DFT results

crystal	symmetry	method	net magnetic moment [μB per atom]	measured
Li₂Hf₄Sb₄ON	P2/m	DFT-r2SCAN	0.00	-
MnCoRhSb	F4̄3m	DFT-r2SCAN	1.50	MnCoRhSb (alloy, F-43m): saturation moment per atom = 1.375 μB (5 K, SQUID magnetometry)
Ti₂MoC₃	P6₃/mmc	DFT-r2SCAN	0.00	-
Li4Co5Ge3O16	P2	r²SCAN+U	0.00	-
K₂LaSb₃O₁₀	P23	DFT-r2SCAN	0.00	-
Cd₁₅Zn₁₆AlPTe₃₁	Cm	HSEsol	0.00	-
Mn₂GaO₆	P4₂/mnm	DFT-r2SCAN	0.00	-
TlPbCdBr₅	P2₁/c	r²SCAN+rVV10	0.00	-